{"formula": "NbSn₂S₂Se₄", "sg": "P3m1, trigonal", "case": "+2.4% biaxial strain in the (0001) plane", "xc": "r2SCAN+D3(BJ)", "remark": "doubtful", "energy relative to the unstrained cell [meV/atom]": 11.50}
{"formula": "C₁₄H₆Br₂O₂", "sg": "P1̄, triclinic", "case": "at 8 GPa", "xc": "PET-OMat-S+D3(BJ) (machine-learned potential)", "volume [Å³ per atom]": 9.0, "lab value": "C14H6Br2O2 (P-1) at ambient pressure: volume 11.91 Å³/atom (100 K, diffraction)"}
{"formula": "CoNb2O6", "sg": "C2/m", "xc": "r2SCAN", "net moment [μB per atom]": 0.33}
{"formula": "Rh₃Ni₇", "sg": "C2/m, monoclinic", "case": "+2% biaxial strain in the (100) plane", "xc": "PBEsol", "density of states within about 0.2 eV of the Fermi level [states/eV per atom]": 1.697, "spin polarisation near the Fermi level [%]": -37.92, "largest spin moment on one atom [μB]": 0.696, "energy relative to the unstrained cell [meV/atom]": 11.53, "mean in-plane stress, positive in tension [GPa]": 8.220}
{"formula": "CaH₂", "sg": "Fm3̄m, cubic", "xc": "r2SCAN0", "volume [Å³ per atom]": 13.3, "lab value": "CaH2 (Pnma): volume 12.25 Å³/atom (150 K, diffraction)"}
{"formula": "Ru2V2CN3", "sg": "Cmmm", "case": "on the lattice of Ti2V2CN3", "xc": "LDA", "density of states within about 0.2 eV of the Fermi level [states/eV per atom]": 0.855}
{"formula": "RuFeP₄", "sg": "P2/m, monoclinic", "case": "+2% biaxial strain in the (001) plane, other dimensions held", "xc": "PBEsol", "energy relative to the unstrained cell [meV/atom]": 15.93, "mean in-plane stress, positive in tension [GPa]": 9.213}
{"formula": "TlRbSn₂O₃", "sg": "R3̄m, rhombohedral", "xc": "PBEsol", "energy of formation [eV per atom]": -1.21}
{"formula": "ordered CdSe₀.₅Te₀.₅", "sg": "P3m1, trigonal", "case": "+1.5% shear strain between [0001] and [11-20]", "xc": "vdW-DF2", "calculated band gap [eV]": 0.00}
{"formula": "α′-Ag₃In", "sg": "Pm3̄m, cubic", "case": "+2.4% uniaxial strain along [111]", "xc": "MVS", "density of states within about 0.2 eV of the Fermi level [states/eV per atom]": 0.287, "mean Fermi velocity [10⁵ m/s]": 12.80}
{"formula": "RuPt3Al4", "sg": "P4/mmm", "xc": "HSE06", "lowest optical phonon at the zone centre (negative if imaginary) [cm⁻¹]": -33.80}
{"formula": "C14N2H6SeS", "sg": "P1", "case": "at 6 GPa", "xc": "ωB97X", "calculated smallest direct gap [eV]": 6.484}
{"formula": "C₁₀H₈N₂S₂", "sg": "P2₁/c, monoclinic", "case": "at 2 GPa", "xc": "r2SCAN+D3(BJ)", "calculated smallest direct gap [eV]": 2.961}
{"formula": "ordered In₀.₇₅Ga₀.₂₅S", "sg": "Cm, monoclinic", "case": "+1% biaxial strain in the (100) plane", "xc": "rev-vdW-DF2", "hole mass (harmonic mean over directions) [m_e]": 0.195, "energy relative to the unstrained cell [meV/atom]": 1.306, "mean in-plane stress, positive in tension [GPa]": 0.886}
{"formula": "SrSn₃Ti₄O₁₂", "sg": "Amm2, orthorhombic", "xc": "LDA", "remark": "doubtful: it includes the strain energy of another functional's geometry", "energy of formation [eV per atom]": -2.88}
{"formula": "NbSe₂", "sg": "Fmm2, orthorhombic", "xc": "SCAN+rVV10", "volume [Å³ per atom]": 22.5, "lab value": "NbSe2 (P-6m2): volume 21.56 Å³/atom (diffraction)"}
{"formula": "Au₂CuSn₄", "sg": "C2/m, monoclinic", "case": "+4.5% biaxial strain in the (010) plane", "xc": "r2SCAN", "remark": "doubtful", "shortest distance from Cu to its first shell of neighbours [Å]": 2.728}
{"formula": "V11Ni", "sg": "Immm", "xc": "PET-OMat-S (machine-learned potential)", "shear modulus (Hill average) [GPa]": 33.07, "Young's modulus (Hill average) [GPa]": 93.41, "Poisson's ratio (Hill average)": 0.412, "longitudinal speed of sound in a polycrystal [km/s]": 5.838, "transverse speed of sound in a polycrystal [km/s]": 2.256, "elastic Debye temperature [K]": 322.4}
{"formula": "ordered Mg₀.₅Cd₀.₅B₂", "sg": "Pmmm, orthorhombic", "xc": "r2SCAN", "reflectance at 589 nm [%]": 66.88, "extinction coefficient at 589 nm": 3.084, "refractive index at 193 nm": 2.704}
{"formula": "Ti₂MoS₄Se₂", "sg": "P3m1, trigonal", "xc": "rev-vdW-DF2", "energy of formation [eV per atom]": -1.10}
{"formula": "CaPbSn₄", "sg": "Immm, orthorhombic", "xc": "PET-OMat-S (machine-learned potential)", "energy of formation [eV per atom]": -0.21}
{"formula": "In₆Al₂O", "sg": "Fm3̄m, cubic", "case": "on the lattice of Sc6Al2O", "xc": "PBEsol", "bulk modulus [GPa]": 112}
{"formula": "Ca2AuO2Cl", "sg": "R-3m", "case": "+2% biaxial strain in the (0001) plane", "xc": "PBEsol", "volume [Å³ per atom]": 19.0}
{"formula": "Pt₂In", "sg": "P6₃/mmc, hexagonal", "case": "+1% biaxial strain in the (0001) plane", "xc": "WC", "density of states within about 0.2 eV of the Fermi level [states/eV per atom]": 0.350, "energy relative to the unstrained cell [meV/atom]": 4.388, "mean in-plane stress, positive in tension [GPa]": 4.064}
{"formula": "Ba₂LaNbO₆", "sg": "C2/m, monoclinic", "xc": "HSE06", "calculated smallest direct gap [eV]": 4.684}
{"formula": "BaCaPCl", "sg": "R3m", "xc": "PBEsol", "hole mass (harmonic mean over directions) [m_e]": 0.839, "shear modulus (Hill average) [GPa]": 16.56, "Young's modulus (Hill average) [GPa]": 42.65, "elastic constant C11 [GPa]": 60.27, "elastic constant C12 [GPa]": 24.58}
{"formula": "Ga5Al3N4P4", "sg": "R3m", "xc": "SCAN+rVV10", "remark": "doubtful: it includes the strain energy of another functional's geometry", "energy of formation [eV per atom]": -0.47}
{"formula": "FeNi₅", "sg": "Cmmm, orthorhombic", "case": "on the lattice of FePd5", "xc": "r2SCAN+rVV10", "net moment [μB per atom]": 1.19}
{"formula": "HfZr3Pb2As2", "sg": "P3m1", "xc": "r2SCAN", "lattice constant a [Å]": 3.841, "lattice constant c [Å]": 14.25, "density [g/cm³]": 9.269, "mean distance to the nearest neighbour [Å]": 2.756}
{"formula": "Mg4Pd3Cu", "sg": "Cmcm", "xc": "r2SCAN+D3(BJ)+SOC", "density of states within about 0.4 eV of the Fermi level [states/eV per atom]": 0.340}
{"formula": "ZrIr₆Al", "sg": "P4/mmm, tetragonal", "case": "-1% uniaxial strain along [001]", "xc": "r2SCAN", "lattice constant a [Å]": 3.935, "lattice constant c [Å]": 7.621, "density [g/cm³]": 17.90, "mean distance to the nearest neighbour [Å]": 2.706, "shortest distance from Ir to its first shell of neighbours [Å]": 2.681, "longest distance from Ir to its first shell of neighbours [Å]": 2.797}
{"formula": "NaLiMgZrSe₄", "sg": "P2/m, monoclinic", "case": "-1% uniaxial strain along [100]", "xc": "HSE06", "lattice constant a [Å]": 6.645, "lattice constant b [Å]": 3.904, "lattice constant c [Å]": 7.064, "density [g/cm³]": 4.411, "mean distance to the nearest neighbour [Å]": 2.732, "shortest distance from Zr to its first shell of neighbours [Å]": 2.670}